Calculated properties

With GGA-PBE, we obtain for Sc2O3 (space group R-3c) a density of 3.853 g/cm³, a mean distance to the nearest neighbour of 2.074 Å, a lattice constant a of 5.361 Å, a lattice constant c of 14.33 Å and a mean distance from the Sc site to its 6 nearest neighbours of 2.143 Å. Experimentally, Sc2O3 (Ia-3) has a density of 3.864 g/cm³ (powder, given as specific gravity). Calculations on ScGa2AlO6 (space group R-3, no. 148) (R-3 order with 0% unlike pairs) with GGA-PBE yield a volume of 10 Å³/atom. With MACE-MPA-0 (machine-learned potential), we obtain for RhNiAl2 (space group P4/mmm) (remark: without LO-TO splitting) a highest zone-center phonon of 367 cm-1. With GGA-PBE, we obtain for In6Se7 (space group P21/m) (remark: doubtful: it includes the strain energy of another functional's geometry) a formation energy of -0.5 eV/atom. Calculations on CdZnO2 (space group P3m1) with GGA-PBEsol yield a volume of 14 Å³/atom. With PBE+D3(BJ), we obtain for K2Te3 (space group Pnma, no. 62) (+3.6% shear strain between [010] and [001]) a hole mass (harmonic mean over directions) of 1.131 m_e, an energy relative to the unstrained cell of 1.123 meV/atom and a shear stress of 0.275 GPa. With GGA-PBEsol, we obtain for B20 MnSi (-2.4% uniaxial strain along [110]) a volume of 11 Å³/atom. Experimentally, unstrained MnSi (P213) has a volume of 11.82 Å³/atom (diffraction). Calculations on Co2NiSi6 (space group P-3m1, no. 164) (+2.4% biaxial strain in the (11-20) plane) with LDA yield a density of states within about 0.2 eV of the Fermi level of 0.267 states/eV per atom. Calculations on Nb3Sb (space group Pm-3n) with CHGNet 0.3.0 (machine-learned potential) yield a volume of 19 Å³/atom. Experimentally, it has a volume of 18.19 Å³/atom (diffraction). With LDA, we obtain for Sc4InN5 (space group R-3m) (-1% biaxial strain in the (0001) plane) (remark: doubtful: the gap is so narrow that the bands may be inverted) an electron effective mass of 0.34 m_e. Calculations on hcp Cu (space group P63/mmc) with SCAN yield a density of states within about 0.2 eV of the Fermi level of 0.309 states/eV per atom and a mean Fermi velocity of 10.38 10⁵ m/s. Calculations on cubic ZrN (-2.4% uniaxial strain along [001]) with optB86b-vdW (remark: without LO-TO splitting) yield a highest zone-center phonon of 559 cm-1. With LDA, we obtain for TiAsCl (space group P3m1) (+0.5% biaxial strain in the (0001) plane) a lowest optical phonon at the zone centre (negative if imaginary) of 152.7 cm⁻¹. Calculations on MgZnO2 (space group P-4m2) (-1% biaxial strain in the (001) plane) with GGA-PBE yield a static dielectric constant of 8. Calculations on Sr3Rh2O7 (space group I4/mmm, no. 139) with GGA-PBEsol yield a formation energy of -1.9 eV/atom. Calculations on ZrSnSe4 (space group I-4, no. 82) (+4.5% biaxial strain in the (110) plane) with GGA-PBEsol yield a calculated band gap of 0.7 eV. Calculations on LuRh2InBi (space group I4mm) with PET-OMat-S (machine-learned potential) yield an elastic constant C11 of 103.0 GPa, an elastic constant C12 of 44.55 GPa, an elastic constant C13 of 29.29 GPa, an elastic constant C33 of 71.68 GPa and an elastic constant C44 of -13.13 GPa. With GGA-PBEsol, we obtain for CdZn3S2Se2 (space group Cmm2, no. 35) (+0.8% biaxial strain in the (100) plane) a volume of 22 Å³/atom. With SevenNet-0+D3(BJ) (machine-learned potential), we obtain for InGaSeTe (space group R3m, no. 160) (-2% biaxial strain in the (0001) plane) (remark: without LO-TO splitting) a highest zone-center phonon of 249 cm-1. With GGA-PBEsol, we obtain for a nanosheet of GeSe an ionization potential of 4.3 eV. Calculations on GaGe (space group I-4m2, no. 119) with PET-OMAD-S (machine-learned potential) yield a formation energy of 0.1 eV/atom. Calculations on rock-salt SrSe (space group Fm-3m) with GLLB-SC yield an electron effective mass of 0.41 m_e. With PBE+D3(BJ), we obtain for kochkarite (PbBi4Te7) (+0.75% biaxial strain in the (0001) plane) (remark: doubtful: the gap is so narrow that the bands may be inverted) an electron effective mass of 0.11 m_e. In experiments on PbBi4Te7 (P-3m1), the electron mass is 0.29 m_e (effective carrier mass, strongly degenerate n-type, plasma edge reflectivity). Calculations on Sr2H2ClBr (space group P4mm) (+1.6% uniaxial strain along [100]) with GGA-PBEsol yield a volume of 20 Å³/atom. With B3LYP, we obtain for Pb3HfTi2O9 (space group Cmmm, no. 65) (at 2 GPa) a calculated smallest direct gap of 3.663 eV. With optB86b-vdW, we obtain for WReTe4 (space group P-6m2, no. 187) (at 0.5 GPa) a magnetic moment of 0.1 μB/atom. With HSE06@PBE, we obtain for PtH4 (space group I41md, no. 109) (+1% biaxial strain in the (001) plane) a calculated smallest direct gap of 3.643 eV. With r²SCAN, we obtain for Sc2Ti2O7 (space group C2/m, no. 12) (+0.75% biaxial strain in the (010) plane) a volume of 13 Å³/atom. Calculations on Pt2Ni3 (space group I4/mmm) with GGA-PBEsol yield a density of states within about 0.2 eV of the Fermi level of 1.664 states/eV per atom, a spin polarisation near the Fermi level of -61.03 % and a largest spin moment on one atom of 0.709 μB. Calculations on HgB2TiO6 (space group R-3, no. 148) (+1.5% biaxial strain in the (0001) plane) with HSE06 yield a calculated band gap of 3.8 eV. With PBE+D3(BJ), we obtain for ordered Ga0.5Al0.5N (space group P3m1, no. 156) (+1% uniaxial strain along [0001]) an electron effective mass of 0.24 m_e. With GGA-PBEsol, we obtain for TaWCN (space group R3m, no. 160) (+3% uniaxial strain along [0001], other dimensions held) a mean distance to the nearest neighbour of 2.145 Å, a shortest distance from C to its first shell of neighbours of 2.084 Å and a longest distance from C to its first shell of neighbours of 2.189 Å.